Computed values

Task: estimate the PBE+D3 result for chalcopyrite CuGaS2 in I-42d, no. 122.
Answer: static dielectric constant 11
As measured, it has a static permittivity of 8.5 (5 K, analysis of the exciton absorption edge).

Task: estimate the B3LYP result for CdCl2-type NiCl2 (remark: it relaxed far from the starting structure).
Answer: static dielectric constant 4

Q: What does r2SCANh give for γ-CuBr?
A: The static dielectric constant is 7.
When it is measured, the static permittivity is 7.9 (γ, 298 K).

Task: estimate the B3LYP result for monoclinic Ca2AlTaO6 in P21/c, no. 14.
Answer: static dielectric constant 23
In the lab, Ca(Al0.5Ta0.5)O3 (alloy, perovskite, P21/c) shows a static permittivity of 20 (ceramic, microwave frequency).

Task: estimate the revPBE+D3 result for rock-salt CsF in Fm-3m, no. 225.
Answer: static dielectric constant 11
Experiment gives it a static permittivity of 8.22 (NaCl structure, 350 K).

Q: What does HSE give for trigonal Ba3NiTa2O9 in P-3m1, no. 164?
A: The static dielectric constant is 27.
Experimentally, it has a static permittivity of 23 (ceramic, at 7 GHz).

Task: estimate the HSEsol result for cubic CdF2.
Answer: static dielectric constant 8
In the lab, it shows a static permittivity of 8.33 (fluorite, 298 K).

Task: estimate the HSE06+D3 result for scheelite-type NaIO4 in I41/a, no. 88.
Answer: static dielectric constant 8
As measured, it has a static permittivity of 6.3 (scheelite structure, polycrystal, 298 K).

Q: What does r2SCAN+rVV10 give for zinc-blende CdTe in F-43m?
A: The static dielectric constant is 10.
In experiments on it, the static permittivity is 10.2 (zincblende, 300 K).

Q: What does BLYP give for seligmannite (PbCuAsS3)?
A: The static dielectric constant is 15.
Measurements on it find a static permittivity of 40 (seligmannite, 295 K, at 2 GHz).

Q: What does B3LYP give for beta-Mg2Si?
A: The static dielectric constant is 22.
Experimentally, it has a static permittivity of 20.

Task: estimate the r2SCAN+rVV10 result for layered perovskite Sr2Nb2O7 in Cmc21, no. 36.
Answer: static dielectric constant 44
When Sr2Nb2O7 (Cmc21) is measured, the static permittivity is 42 (at 100 kHz).

Q: What does r2SCAN+D4 give for kyawthuite (BiSbO4)?
A: The static dielectric constant is 20.
When it is measured, the static permittivity is 19.3 (powder, microwave dielectric measurement).

Q: What does GGA-PBEsol give for CsCl-type CsBr in Pm-3m, no. 221?
A: The static dielectric constant is 8.
When it is measured, the static permittivity is 6.38 (CsCl structure, 298 K, at 1.6 kHz).

Task: estimate the HSEsol result for monoclinic Ca3ZrSi2O9 in P21/c, no. 14.
Answer: static dielectric constant 11
Experimentally, it has a static permittivity of 10.6 (ceramic, at microwave frequency).

Task: estimate the HSE result for tetragonal Sr2CuO2Cl2 in I4/mmm, no. 139.
Answer: static dielectric constant 10
As measured, Sr2CuO2Cl2 (I4/mmm) has a static permittivity of 8.3 (quoted experimental value).

Q: What does RPBE give for rock-salt LiH?
A: The static dielectric constant is 16.
In the lab, it shows a static permittivity of 12.9 (298 K, 7Li isotope).

Task: estimate the revPBE+D3 result for trigonal Mn4Nb2O9 in P-3c1, no. 165 (remark: D3 may have made this false).
Answer: static dielectric constant 24
Measurements on it find a static permittivity of 16 (at microwave frequency).

Task: estimate the r2SCAN+rVV10 result for α-GeSe in Pnma.
Answer: static dielectric constant 19

Task: estimate the r2SCAN+D4 result for chalcopyrite CdSnP2 in I-42d.
Answer: static dielectric constant 13
When CdSnP2 (I-42d) is measured, the static permittivity is 11.8 (chalcopyrite).

Q: What does GGA-PBE give for rock-salt KF?
A: The static dielectric constant is 7.
Experimentally, KF (Fm-3m) has a static permittivity of 5.5 (NaCl type, infrared reflectivity oscillator fit).

Q: What does RPBE give for tetragonal CoTa2O6 in P42/mnm, no. 136?
A: The static dielectric constant is 42.
Experimentally, it has a static permittivity of 29 (ceramic, at microwave frequency).

Q: What does revPBE+D3 give for wulfenite (PbMoO4) (remark: D3 may have made this false)?
A: The static dielectric constant is 28.
In experiments on it, the static permittivity is 40.6 (tetragonal, along c).

Q: What does DFT-LDA give for rock-salt RbCl in Fm-3m, no. 225?
A: The static dielectric constant is 5.
When it is measured, the static permittivity is 5 (NaCl type).